* monoclinic CdBe$_{2}$Te$_{3}$ [Cc, no. 9]: r²SCAN's bands fitted to HSE06's (with spin-orbit coupling) band gap of the bands used, in HSE06 with spin-orbit coupling 2.41 eV
* hexagonal YPdAl [P$\bar{6}$2m, no. 189]: r2SCAN bulk modulus 100 GPa
* orthorhombic Sc$_{2}$Pd$_{2}$Tl [Cmmm, no. 65]: r2SCAN density 8.51 g/cm³, energy above competing phases 50 meV/atom, cohesive energy 4.38 eV/atom, states at Fermi level 0.44 per eV per atom
* MgAl2GeN4 [I-42m]: G0W0@r²SCAN, before the exciton computed band gap by G0W0, before the exciton 5.41 eV
* MnP-type ZrTe [Pnma]: r2SCAN magnetic moment 0.00 μB/atom
* benitoite-type BaSnSi₃O₉: HSE06 computed least direct gap 6.02 eV, computed band gap with spin-orbit coupling 5.80 eV
* tetragonal Co$_{4}$Be$_{3}$B [P4/mmm, no. 123], (1 0 2)-oriented surface: PBEsol surface energy 3.06 J/m2
* AgBiW2O8 [C2/m]: HSE06 computed band gap 3.97 eV
* tetragonal ScMn$_{4}$Al$_{8}$ [I4/mmm, no. 139]: r2SCAN volume 14.9 Å³/atom [experiment: volume 14.99 Å³/atom (diffraction)]
* cubic Rb$_{2}$AgCrCl$_{6}$ [Fm$\bar{3}$m, no. 225]: r2SCAN density 3.51 g/cm³, energy above competing phases -5 meV/atom, cohesive energy 3.25 eV/atom
* inverse Heusler Fe$_{2}$CoGe: r2SCAN largest atomic moment 2.84 μB, magnetisation 1.49 T, size of the spin polarisation at Fermi level 40 %, lead of parallel spins over the best other order 98 meV per magnetic atom [experiment: saturation moment per atom 1.35 μB (polycrystal, 5 K, SQUID magnetometry at 5 T)]
* tetragonal Gd$_{4}$Te$_{7}$ [P$\bar{4}$2m, no. 111]: r2SCAN density 7.42 g/cm³, energy above competing phases 28 meV/atom, cohesive energy 4.39 eV/atom, states at Fermi level 0.13 per eV per atom
* Cu7Mn11O24 [P1]: r²SCAN+U share of the positive part of the expansion at 300 K that modes with a negative Grüneisen parameter cancel, by r2SCAN+U 0.00 %, mean linear thermal expansion at 300 K in the full quasi-harmonic approximation by r2SCAN+U 8.7 10⁻⁶/K, product of Young's modulus and the square of r2SCAN+U's mean linear expansion at 300 K 11.1 J/(m³ K²)
* tetragonal CuGa$_{3}$As$_{2}$Te$_{2}$ [P$\bar{4}$m2, no. 115]: r2SCAN lattice thermal conductivity along a at 300 K by the Boltzmann equation in r2SCAN 15.29 W/(m K), lattice thermal conductivity along b at 300 K by the Boltzmann equation in r2SCAN 15.29 W/(m K), lattice thermal conductivity along c at 300 K by the Boltzmann equation in r2SCAN 9.42 W/(m K), free path beyond which half of the heat is carried at 300 K by the Boltzmann equation in r2SCAN 98.0 nm, mean lattice thermal conductivity with one isotope of each element at 300 K by the Boltzmann equation in r2SCAN 13.69 W/(m K), share of the heat-carrying phonons' scattering that is by four-phonon collisions at 300 K by the Boltzmann equation in r2SCAN 12.0 %
* Ta3SiC [Cmcm]: PBEsol resistivity at 300 K of a square wire 8 nm wide 31.1 μΩ cm
* orthorhombic Ba$_{5}$Nb$_{2}$O$_{10}$ [Cmc2$_{1}$, no. 36]: r²SCANh electronic permittivity 3.90, lowest optical vibration at Γ -78 cm⁻¹, highest vibration at Γ, with the longitudinal shift 806 cm⁻¹
* Gd2Ni7 [R-3m]: r2SCAN volume 13.9 Å³/atom [experiment: volume 14.26 Å³/atom (diffraction)]
* CaCu7O12 [Im-3]: r2SCAN magnetic moment 0.00 μB/atom
* orthorhombic Ba$_{7}$In$_{3}$O$_{2}$ [Cmmm, no. 65]: r²SCAN+rVV10, from the optical spectrum plasma energy of the free electrons 1.78 eV
* Hg2CdTeSe2 [I-4m2]: r²SCAN+rVV10 density 7.22 g/cm³, energy above competing phases 21 meV/atom, cohesive energy 2.15 eV/atom
* orthorhombic InTa$_{2}$Se$_{4}$ [Imm2, no. 44]: G0W0@r²SCAN lifetime of electrons at 2 eV by G0W0 9.6 fs, inelastic mean free path of electrons at 2 eV by G0W0 3.2 nm, inelastic mean free path of electrons at 5 eV by G0W0 0.8 nm, lifetime of holes at 2 eV by G0W0 6.5 fs, inelastic mean free path of holes at 2 eV by G0W0 1.9 nm
* tetragonal CdBeS$_{2}$ [I$\bar{4}$2d, no. 122]: Boltzmann equation in r²SCAN share of the lattice thermal conductivity that is tunnelling between modes at 300 K by the Boltzmann equation in r2SCAN 1.46 %, ratio of the best direction's lattice thermal conductivity to the worst's at 300 K by the Boltzmann equation in r2SCAN 1.35, lattice thermal conductivity in its worst direction at 300 K by the Boltzmann equation in r2SCAN 7.31 W/(m K), mean width of the phonons, as a share of their frequency, at 300 K by the Boltzmann equation in r2SCAN 1.20 %, mean lattice thermal conductivity at 300 K by the Boltzmann equation in r2SCAN 9.04 W/(m K)
* monoclinic CrTiVTe$_{4}$ [Cm, no. 8]: r2SCAN bulk modulus 54 GPa
* CuPt-ordered Ga$_{2}$AsP: strained cells' levels (r²SCAN, without spin-orbit coupling) electrons' deformation potential 3.8 eV
* tetragonal Gd$_{3}$AlO [P4/mbm, no. 127]: r2SCAN magnetic moment 4.54 μB/atom
* orthorhombic Sr$_{3}$Cu$_{4}$Ge$_{4}$ [Immm, no. 71]: r2SCAN shear modulus 37 GPa, Young's modulus 94 GPa
* chalcopyrite CdSiAs2 [I-42d]: DD-r²SCANH with spin-orbit coupling computed band gap 1.46 eV [experiment: band gap 1.6 eV]
* InNb2O6 [C2/m]: r²SCAN, from the optical spectrum plasma energy of the free electrons 1.55 eV
* triclinic BGGSe [P1, no. 1]: r²SCANh computed band gap 2.97 eV [experiment: BaGa2GeSe6 (R3): band gap 2.81 eV]
* Ru3Si [Fm-3m]: r²SCAN, with independent particles film's extinction coefficient k at 193 nm 2.17, film's refractive index n at 193 nm 1.57
* tetragonal UZrIr$_{6}$ [P4/mmm, no. 123]: r2SCAN bulk modulus 292 GPa
* orthorhombic strontium yttrium oxide [Pnma, no. 62]: HSE06 lattice thermal conductivity in its best direction at 300 K by the Boltzmann equation in HSE06 6.68 W/(m K)